Simulation summary

## Co2NiSi6 [P-3m1], -1.2% biaxial strain in the (0001) plane
SevenNet-0 (machine-learned potential) results
lowest zone-center optical phonon frequency (negative if imaginary): 69.49 cm⁻¹

## niobium monoxide [No. 221], (001) plane strained biaxially by +1%
MACE-MPA-0 (machine-learned potential) results
remark: without LO-TO splitting
highest phonon wavenumber at q = 0 (without LO–TO splitting): 456 cm⁻¹

## HfNb2CN2 [No. 44], uniaxial [010] strain of +2.4%
PET-MAD-S 1.6 (machine-learned potential) results
cell volume per atom: 11.5 Å³/atom

## Co-Cu compound Co2Cu3 [No. 166]
DFT (r2SCAN) results
total magnetic moment per atom: 0.72 μ_B/atom

## cadmium(II) fluoride [No. 136], (001) plane strained biaxially by +2.4%
PBE0@PBE results
calculated Eg: 5.67 eV
expt.: unstrained CdF2 (Fm-3m): band gap 8.0 eV (approximate)

## palladium ruthenium platinum germanide Pd2RuPtGe4 [No. 6]
DFT (PBEsol) results
calculated density: 10.63 g cm⁻³
mean nearest-neighbour distance: 2.462 Å
lattice constant a: 5.615 Å
lattice parameter b: 3.556 Å
c: 6.254 Å
lattice parameter β (conventional cell): 90.15 deg

## CdSn2ZnO4 [Pmm2]
PBE+D3(BJ) results
remark: doubtful: it includes the strain energy of another functional's geometry
formation energy from the elements: -1.16 eV/atom

## cesium sodium gallium fluoride Cs2NaGaF6 [No. 225]
hybrid DFT (HSE06) results
calculated Eg: 7.98 eV

## SnPbHf2O6 [Amm2]
TASK results
calculated Eg: 3.65 eV

## rock-salt TiN [Fm-3m]
SCAN results
density of electronic states g(E) within roughly 0.2 eV on either side of the Fermi level: 0.404 states/eV per atom
average vF: 7.348 10⁵ m/s

## InGaNSb [No. 26]
PET-OMAD-S (machine-learned potential) results
cell volume per atom: 20.9 Å³/atom

## ordered Sc0.5In0.5N [No. 12], (001) plane strained biaxially by +3%
MACE-MPA-0 (machine-learned potential) results
cell volume per atom: 12.7 Å³/atom

## ordered SnS1.25Se0.75 [No. 8]
MACE-MPA-0 (machine-learned potential) results
bulk modulus K: 35 GPa

## titanium tungsten carbide TiWC [No. 156]
SevenNet-l3i5 (machine-learned potential) results
bulk modulus K: 226 GPa

## SnGeS2TeSe, 2D sheet, uniaxially strained in-plane by +3%, normal to a shortest lattice vector
PET-OMAD-S (machine-learned potential) results
strain-induced change in total energy: 5.912 meV/atom
uniaxial membrane stress (negative in compression): 1.596 N/m

## indium [No. 221]
DFT (PBEsol) results
cell volume per atom: 27.3 Å³/atom
expt.: In (I4/mmm): volume 26.02 Å³/atom (diffraction)

## K2MoCl3Br3 [R3m], -2.25% uniaxial strain along [0001]
PET-OMat-S (machine-learned potential) results
strain-induced change in total energy: 0.899 meV/atom
σ (uniaxial, tension positive): -0.410 GPa

## CaCu5-type LaCo5 [P6/mmm]
PW91 results
density of electronic states g(E) within roughly 0.2 eV on either side of the Fermi level: 1.650 states/eV per atom
degree of spin polarisation around EF: -80.38 %
maximum local spin moment: 1.491 μB
expt.: ordered moment 1.76 μB (for Co, 293 K, time-of-flight neutron powder diffraction)

## cesium gallium oxide CsGaO2 [No. 227], P = 10 GPa
HSE06@PBE results
calculated Eg^dir: 5.623 eV

## AgLi3H8N4 [I-4]
DFT (PBEsol) results
cell volume per atom: 8.2 Å³/atom

## ordered Cs0.5Rb0.5Ga3 [No. 8], +1.8% shear, axes [010] and [100]
DFT (PBEsol) results
strain-induced change in total energy: 0.656 meV/atom
τ_shear: 0.466 GPa

## Al3PAs2 [No. 156], (0001) plane strained biaxially by -0.5%
PBE+D3(BJ) results
strain-induced change in total energy: 0.592 meV/atom
average in-plane stress (tensile positive): -0.875 GPa

## InGaPSb [R3m], +2.25% uniaxial strain along [0001]
DFT (PBEsol) results
mean transverse normal strain: -0.643 %

## ordered Sn0.2Si0.8C [No. 156], (0001) plane strained biaxially by -0.75%
MACE-MPA-0 (machine-learned potential) results
cell volume per atom: 11.5 Å³/atom

## ordered Ba0.5Sr0.5F2 [No. 123], (100) plane strained biaxially by -1%
hybrid DFT (HSE06) results
calculated Eg: 8.46 eV

## ordered PbS0.5Se0.5, 2D sheet, +2% in-plane biaxial strain
DFT (LDA) results
conduction band minimum below the vacuum level: 3.46 eV

## CsCl-type MgPd [No. 221]
DFT (PBEsol) results
remark: doubtful
average vF: 7.821 10⁵ m/s

## Hf8C3N3 [C2/m], C2/m order with 67% unlike pairs
SevenNet-0 (machine-learned potential) results
total energy with respect to the C2/m configuration with 33% unlike-atom pairs: -17.21 meV/atom

## zirconium niobium molybdenum nitride ZrNb3Mo2N6 [No. 156], (0001) plane strained biaxially by +2.4%
DFT (PBE) results
density of electronic states g(E) within roughly 0.4 eV on either side of the Fermi level: 0.433 states/eV per atom
strain-induced change in total energy: 21.65 meV/atom
average in-plane stress (tensile positive): 12.81 GPa

## rutile SnO2 [P42/mnm], +2% biaxial strain in the (001) plane
DFT (PBEsol) results
lowest zone-center optical phonon frequency (negative if imaginary): 77.77 cm⁻¹

## WSSe, 2D sheet
DFT (PBEsol) results
remark: without LO-TO splitting
highest phonon wavenumber at q = 0 (without LO–TO splitting): 419 cm⁻¹

## Ge3Si3N8 [Imm2], -1% biaxial strain in the (001) plane
GLLB-SC results
calculated Eg: 3.82 eV